First-principles data

Sc₂Co₃Ga (space group R3̄m, rhombohedral) | PBEsol | volume per atom: 13.7 Å³/atom
C₈H₆Se₂ (space group P2₁/c, monoclinic), pressurized to 2 GPa | HSE06+D3 | volume per atom: 11.0 Å³/atom
NaBe₄As₃ (space group R3̄m, rhombohedral) | SevenNet-l3i5 (machine-learned potential) | volume per atom: 16.3 Å³/atom
Rh₂Pd₂SbAs (space group P4mm, tetragonal) | SevenNet-l3i5 (machine-learned potential) | volume per atom: 16.8 Å³/atom
Sc₂W₂BC₂ (space group P1, triclinic), -1.6% (001) biaxial strain | PBEsol | volume per atom: 12.7 Å³/atom
LaFAt₂ (space group R3m, rhombohedral) | vdW-DF2 | volume per atom: 36.4 Å³/atom
Hf₃NbCN₂ (space group Imm2, orthorhombic), uniaxial [001] strain of -0.5% | PBEsol | volume per atom: 12.9 Å³/atom
Ag₂SiSSe₂ (space group Cmc2₁, orthorhombic) | r2SCAN | volume per atom: 23.3 Å³/atom
Pb₂TiO₄ (space group I4/mmm, tetragonal) | SevenNet-l3i5 (machine-learned potential) | volume per atom: 14.5 Å³/atom
α-boron, +0.8% (112̄0) biaxial strain | r2SCAN | volume per atom: 7.3 Å³/atom [measured: unstrained B (R-3m): volume = 7.32 Å³/atom (diffraction)]
WMoIr₂Co₄ (space group Amm2, orthorhombic) | r2SCAN | volume per atom: 12.7 Å³/atom
ZnGa2S4 (space group P-3m1), at 8 GPa | r²SCAN+D3(BJ) | volume per atom: 17.8 Å³/atom
SrCaCr2O8 (space group I-4m2) | PBEsol | volume per atom: 14.4 Å³/atom
Mo2As3 (space group C2/m), +0.8% biaxial strain in the (001) plane | r2SCAN | volume per atom: 17.6 Å³/atom
AlB2N3 (space group C2/m), at 1.5 GPa | r²SCAN+rVV10 | volume per atom: 9.9 Å³/atom
Zr₂TiC₂ (space group P4/mbm, tetragonal) | OFR2 | volume per atom: 12.9 Å³/atom